| Formula | Space group | Case | Functional | Remark | Result | experimental value |
|---|---|---|---|---|---|---|
| ZnGaAlO₄ | Imma | +2.4% equibiaxial strain in (001) | PBE+D3(BJ) | doubtful | hole mass (harmonic mean over directions) 1.707 m_e | - |
| Ru₄Ge₃Si | R3 | - | PBEsol | - | elastic constant C44 79.40 GPa; Poisson's ratio (Hill average) 0.302; longitudinal speed of sound in a polycrystal 5.808 km/s; transverse speed of sound in a polycrystal 3.095 km/s; elastic Debye temperature 429.2 K | - |
| LiHN₂O₆ | R32 | - | PBE+D3 | doubtful | density of states within about 0.2 eV of the Fermi level 0.518 states/eV per atom | - |
| LaBiAl₂O₆ | R32 | +1% equibiaxial strain in (0001) | HSE06@PBE | - | computed band gap 3.88 eV | - |
| Co3Ir2Si10 | R-3m | -2.4% biaxial strain in the (010) plane, other dimensions held | PBE | - | density of states within about 0.4 eV of the Fermi level 0.308 states/eV per atom | - |
| rutile vanadium dioxide | P4₂/mnm | ferromagnetic (101) sheets with alternating magnetization | LDA+U | - | net moment 0.00 μB/atom | - |
| TaNb₃As₂N₂ | Cm | - | PET-OMAD-S (machine-learned potential) | - | shear modulus (Hill average) 130.9 GPa; Young's modulus (Hill average) 328.3 GPa | - |
| Li₂BiSbO₆ | R3 | +1.6% equibiaxial strain in (0001) | PBE0@PBE | - | computed smallest direct gap 3.824 eV | - |
| Li4AgInSn2 | R-3m | - | SCAN | - | computed band gap 0.00 eV | - |
| Cs₂NaInF₆ double perovskite | - | - | PET-OMat-S (machine-learned potential) | - | bulk modulus 33 GPa | - |
| ErZn5 | P6/mmm | -0.5% uniaxial strain along [0001] | MACE-MPA-0 (machine-learned potential) | - | energy relative to the unstrained cell 0.185 meV/atom; uniaxial stress, positive in tension -0.712 GPa | - |
| KPb₂PCl₂ | P6̄m2 | under 4 GPa pressure | PBEsol | without LO-TO splitting | top optical phonon 262 cm-1 | - |
| Li2HgGeO4 | C2221 | +1.5% uniaxial strain along [010] | PBEsol | - | lattice constant a 7.508 Å; lattice constant b 8.386 Å; lattice constant c 6.430 Å; density 5.760 g/cm³; mean distance to the nearest neighbour 1.872 Å; shortest distance from Hg to its first shell of neighbours 2.204 Å | - |
| cubic perovskite yttrium orthoaluminate | Pm3̄m | - | PBEsol | - | elastic constant C44 152.7 GPa | - |
| ZnSe | P6422 | - | SCAN | - | mean electron mass 0.10 m_e | ZnSe (cubic, F-43m): electron mass 0.17 m_e |
| Ge₃Sn₃N₈ | Pm | - | PET-OMat-S+D3(BJ) (machine-learned potential) | without LO-TO splitting | top optical phonon 825 cm-1 | - |
| Ag₃Sb | Pmmn | - | PBEsol | - | longest distance from Sb to its first shell of neighbours 3.056 Å | - |
| Ge₂SSe | Pmn2₁ | sheared by +3.6% between the [100] and [001] axes | rVV10 | - | mean distance to the nearest neighbour 2.535 Å; shortest distance from Ge to its first shell of neighbours 2.474 Å; longest distance from Ge to its first shell of neighbours 2.632 Å | - |
| GdPt₄In | F4̄3m | (001) plane strained biaxially by +1.5%, remaining dimensions unchanged | rSCAN | - | net moment 1.18 μB/atom | - |
| WC-type hafnium nitride | - | - | PBE | - | volume 12.0 Å³/atom | HfN (Fm-3m): volume 11.53 Å³/atom (diffraction) |
| Pd2Ni2SiGe3 | Pm | - | MACE-MPA-0 (machine-learned potential) | - | shear modulus (Hill average) 45.37 GPa; Young's modulus (Hill average) 120.9 GPa; Poisson's ratio (Hill average) 0.333; longitudinal speed of sound in a polycrystal 4.712 km/s; transverse speed of sound in a polycrystal 2.360 km/s; elastic Debye temperature 321.9 K | - |
| HfWS₅ | I4mm | - | PBE | - | density of states within about 0.2 eV of the Fermi level 0.486 states/eV per atom | - |
| MgZn₅O₆ | Cm | - | MACE-MPA-0 (machine-learned potential) | - | energy of formation -1.77 eV/atom | - |
| WMoN₃F₃ | Cm | -1.2% equibiaxial strain in (100) | PW91 | - | density of states within about 0.2 eV of the Fermi level 0.391 states/eV per atom | - |
| low quartz (silica) | - | - | PET-OMat-S (machine-learned potential) | - | volume 13.3 Å³/atom | volume 12.56 Å³/atom (diffraction) |
| VCoNiSi₆ | I4mm | - | PBEsol | - | energy of formation -0.42 eV/atom | - |
| zinc blende tin carbide | - | - | PBE | - | computed band gap 0.82 eV | - |
| RuIrCuAl | P4mm | - | PBEsol | - | energy of formation -0.17 eV/atom | - |
| Ba₂ZrSnO₆ | P4/mmm | - | r2SCAN | - | volume 14.5 Å³/atom | - |
| GaAlSb2 | P3m1 | +1.5% uniaxial strain along [11-20], other dimensions held | PBEsol | - | computed band gap 0.16 eV | - |
| Ga₂AlN₃ | I4̄m2 | - | PBEsol | - | hole mass (harmonic mean over directions) 0.479 m_e; shear modulus (Hill average) 109.4 GPa; Young's modulus (Hill average) 275.9 GPa; elastic constant C11 374.6 GPa; elastic constant C12 54.35 GPa | - |
| HfGe₃O₈ | Cmmm | - | PBEsol | - | static permittivity 19.4 | - |